* As5GaIn5N (Cm): PET-OMat-S (machine-learned potential) cell volume per atom 26 Å^3/atom
* Pd5AuSn3 (P63/mcm), at 7.5 GPa: r2SCAN+SOC cell volume per atom 16 Å^3/atom
* C2N2Zn (I-42d): rVV10 (remark: doubtful: it relaxed to a cell whose proportions differ from the given one's by over 8%) cell volume per atom 19 Å^3/atom
* Al3Ga2NiZr3 (P-62m): r2SCAN meta-GGA cell volume per atom 17 Å^3/atom
* α2-trititanium aluminide, +2.4% biaxial strain in the (10-10) plane: SevenNet-0 (machine-learned potential) cell volume per atom 17 Å^3/atom; vs experiment: unstrained Ti3Al (P63/mmc): volume = 16.72 Å³/atom (300 K, diffraction)
* Cu5Fe (Cmmm): EAM (force field) cell volume per atom 12 Å^3/atom
* AlCo2Ni (Fm-3m): PET-OMat-S (machine-learned potential) cell volume per atom 11 Å^3/atom
* ordered In0.6Al0.4As0.4Sb0.6 (R3m): rMS-RPBEl cell volume per atom 31 Å^3/atom